rutile TiO2 (space group P42/mnm), -2.4% uniaxial strain along [001] | r2SCANh | calculated VBM–CBM gap: 3.08 eV; vs lab value: unstrained TiO2 (rutile, P42/mnm): band gap 3.03 eV (bulk)
cubic perovskite LaO3Ti, (001) biaxial strain, ε = +2.4% | r2SCAN | atomic volume: 12.6 Å^3/atom; vs lab value: unstrained LaO3Ti (Pm-3m): volume 12.05 Å³/atom (diffraction)
CaP4Pd4Zr (space group C2/m) | SevenNet-0 (machine-learned potential) (remark: doubtful: it relaxed to a cell whose proportions differ from the given one's by over 8%) | formation enthalpy: -0.78 eV per atom
CuFeRe2 (space group Pmm2), -1.2% strain applied along the [001] axis | MACE-MPA-0 (machine-learned potential) | E_strain: 1.396 meV/atom | axial stress under uniaxial loading (tensile positive): -2.735 GPa
CdNa4Tl3 (space group P-4m2), (100) biaxial strain, ε = -3% | revPBE | atomic volume: 27.3 Å^3/atom
Ca2FeMnSi2 (space group P-4m2), [001]–[100] shear strain: +6.75% | PBEsol | mean density of states in a window of roughly ±0.2 eV centred on E_F: 0.658 states/eV per atom | spin polarisation near the Fermi level: -12.51 % | largest on-site spin moment: 2.054 μB | E_strain: 11.57 meV/atom | shear component of the stress tensor: 2.815 GPa
chalcopyrite CuGaSe2, under 2 GPa pressure | HSE06 | calculated VBM–CBM gap: 1.42 eV; vs lab value: CuGaSe2 (I-42d) at ambient pressure: band gap 1.68 eV (bulk)
As3Ga7P4 (space group R3), (0001) biaxial strain, ε = -0.5% | GFN1-xTB (tight binding) | atomic volume: 22.9 Å^3/atom
dhcp Co | SevenNet-0 (machine-learned potential) | atomic volume: 10.9 Å^3/atom; vs lab value: Co (Fm-3m): volume 11.13 Å³/atom (291 K, diffraction)
Al3Co2Ni2 (space group R-3m), (0001) biaxial strain, ε = +1.2% | PBEsol (remark: doubtful) | magnetic moment: 0.46 Bohr magnetons per atom
PbSnSSe (space group R3m), -1.6% biaxial strain in the (0001) plane | LAK (remark: doubtful: it relaxed to a cell whose proportions differ from the given one's by over 8%) | E_strain: 2.869 meV/atom | average of the two in-plane principal stresses (tension taken as positive): -0.922 GPa
K2NbS6Ta (space group Fm-3m) | PBE | ΔE relative to Pmm2: 19.94 meV/atom
AlMo3 (space group Immm) | r2SCAN | atomic volume: 15.4 Å^3/atom
CoW5 (space group Cmmm), under 2.5 GPa pressure | r2SCAN+rVV10 | mean density of states in a window of roughly ±0.2 eV centred on E_F: 0.595 states/eV per atom | spin polarisation near the Fermi level: 8.26 % | largest on-site spin moment: 1.804 μB
Pb2ZrTiO6 (space group P4/mmm) | PBEsol | harmonic average of the effective mass of holes over crystal directions: 0.429 m_0
L12 Fe3Ni (space group Pm-3m), (111) biaxial strain, ε = -3.6% | revTPSS (remark: doubtful) | average band velocity magnitude at E_F: 2.752 10⁵ m/s
Bi2GeSe2Te2 (space group I-4m2), under 2 GPa pressure | PBE | lattice parameter a: 5.967 Å | lattice parameter c: 11.97 Å | theoretical density: 7.040 g/cm³ | average distance from each atom to its closest neighbor: 2.932 Å | shortest Se–neighbor distance in the first coordination shell: 2.954 Å | longest Se–neighbour distance in the first coordination sphere: 2.984 Å
CdHgS5Zn3 (space group R3m) | SevenNet-0 (machine-learned potential) | atomic volume: 22.7 Å^3/atom
Mo2S3Se, free-standing 2D crystal, under an in-plane biaxial strain of +1.2% | LDA (remark: doubtful) | E_vac − E_CBM: 4.89 eV
ReSe4Ti (space group P-6m2) | PBE | magnetic moment: 0.09 Bohr magnetons per atom
γ-H2Mg, (001) biaxial strain, ε = +1% | TPSS (remark: doubtful) | CBM effective mass: 0.42 m_0
GaAl2BN4 (space group Pm) | r2SCAN | CBM effective mass: 0.34 m_0
B2 GaRu | revPBE | bulk modulus B: 180 GPa
Ga3InN4 (space group Amm2), (010) biaxial strain, ε = -1.5% | PBE | lattice parameter a: 3.252 Å | b: 6.683 Å | lattice parameter c: 9.241 Å | theoretical density: 6.284 g/cm³ | average distance from each atom to its closest neighbor: 1.978 Å | shortest N–neighbor distance in the first coordination shell: 1.935 Å